First-principles data

| formula | symmetry | system | experiment | functional | mean atomic volume [Å³ per atom] |
|---|---|---|---|---|---|
| AlGa3P2Sb2 | C2 | - | - | PET-OMAD-S (machine-learned potential) | 23.9 |
| H2As2ZrO6 | P-3 | - | - | r2SCAN+D3(BJ) | 13.0 |
| NbIr2 | Cmcm | - | - | MACE-MPA-0 (machine-learned potential) | 15.7 |
| In4NP2As | R3m | - | - | DFT (r2SCAN) | 23.7 |
| carbon (C) | Fd-3m | under biaxial strain of +1.5% in the (110) plane | unstrained C (Fd-3m): volume = 5.67 Å³/atom (313 K, diffraction) | DFT (PBEsol) | 5.8 |
| V2Ti | Cmmm | - | - | DFT (r2SCAN) | 14.6 |
| MgZnO2 | P-4m2 | -2% biaxial strain in the (001) plane | - | DFT (r2SCAN) | 11.7 |
| ZnCa2F6 | P-3m1 | - | - | DFT (PBEsol) | 11.6 |